First-principles data

When Cd8Zn8OSe8S7 (P1) (no spin) is calculated with r2SCAN, the V/N is 23.3 Å3/atom.

When PbSi3 (P-4m2) is calculated with r2SCAN, the V/N is 24.4 Å3/atom.

We ran r2SCAN on Na3La2(BO3)3 (Amm2) and found that its V/N is 12.5 Å3/atom.

We ran r2SCAN+rVV10 on In2BaSe4 (P4/nbm) and found that its V/N is 31.0 Å3/atom.

We ran r2SCAN on Ga2Ca2O2Se3 (Pnma) and found that its V/N is 24.0 Å3/atom.

We ran r2SCAN+rVV10 on Os4ThB4 (P42/n) and found that its V/N is 12.7 Å3/atom.

We ran r2SCAN on TcMoTa2 (Fm-3m) and found that its V/N is 16.3 Å3/atom.

When GaCo4Fe7 (P-1) is calculated with r2SCAN, the V/N is 11.7 Å3/atom.

When B2 AuMg is calculated with r2SCAN, the V/N is 17.5 Å3/atom. Experiment gives it a volume of 17.48 Å³/atom (diffraction).

We ran r2SCAN on W5N6 (P63/mcm) and found that its V/N is 10.5 Å3/atom.

When TlMgBa3 (Cmcm) is calculated with r2SCAN+rVV10, the V/N is 43.7 Å3/atom.

We ran vdW-DF-cx on 1T-Nb2CS2 (P-3m1) and found that its V/N is 15.7 Å3/atom. In the lab, it shows a volume of 15.82 Å³/atom (diffraction).